Volume, by material and method

C8H10FeO4 (P-1). Calculations give 8.95 Å³/atom with r2SCAN+rVV10. Measurements give 9.39 Å³/atom (298 K, diffraction).

TmBi2O4I (P4/mmm). Calculations give 18.2 Å³/atom with HSE06, 17.83 Å³/atom with PBEsol and 18.67 Å³/atom with PBE. In the lab it is 18.01 Å³/atom (diffraction).

ScZn12 (I4/mmm). Calculations give 14.68 Å³/atom with r2SCAN, 14.48 Å³/atom with r2SCAN+rVV10 and 15.36 Å³/atom with PBE. In the lab it is 15.36 Å³/atom (diffraction).

C18H14Cl4N2O6 (P-1). Calculations give 10.77 Å³/atom with r2SCAN+rVV10. In the lab it is 11.39 Å³/atom (296 K, diffraction).